Computed values

At the mBEEF level, Ba₂Se₃S [No. 1] shows a mean atomic volume of 33.6 Å^3/atom.

At the PBEsol level, YScZn₂Ga₂ intermetallic [No. 164] shows a mean atomic volume of 18.2 Å^3/atom.

At the mBEEF level, Mg₃BN₃ [No. 194] (+1.5% axial strain in the [11̄00] direction) shows a mean atomic volume of 12.4 Å^3/atom. As measured, unstrained Mg3BN3 (P63/mmc) has a volume of 12.46 Å³/atom (diffraction).

According to PBEsol, Ca2PbS3 [P-3m1] has a mean atomic volume of 23.6 Å^3/atom.